DFT results

Within r2SCAN, H2MnOCl2 (#62) is found to have a unit cell dimension a of 9.013 Å, a unit-cell edge length b of 3.688 Å and a unit-cell edge length c of 11.51 Å. Measurements on it find a = 9.034, b = 3.687, c = 11.536 Å (298 K, diffraction, on the paper's own axes).
Within HSE06, NbTa3S10 (#1) is found to have a computed energy band gap of 0.96 eV.
the Al2Mo3W3(10-10) surface (#155) (6.0 Å film) was studied in LDA, where its DOS near EF (about ±0.2 eV) equals 1.000 states/eV per atom.
Within r2SCAN, ZrCoGe (Cmc21) is found to have an average volume per atom of 15.7 Å3/atom.
A (001) film of Ir2NiGe4 (about 11 Å thick (on the ordered crystal's own axes), with Pt for the outermost Ir) was studied in r2SCAN, where its vacuum work function equals 4.84 eV.
Within PBEsol, PbSi4 (#44) is found to have a DOS near EF (about ±0.4 eV) of 0.105 states/eV per atom.
BiLaTe (#129) was studied in r2SCAN, where its unit cell dimension a equals 4.503 Å and its unit-cell edge length c equals 9.774 Å.
the Mg2SrP2O8(10-11) surface (#147) (7.8 Å film) was studied in r2SCAN, where its ionization potential equals 6.63 eV.